AgCo3(HPO4)2(PO4) (C2/c): calculated and measured properties

Volume. Calculations give 10.32 Å³/atom with r²SCAN+U. Measurements give 10.46 Å³/atom (293 K, diffraction).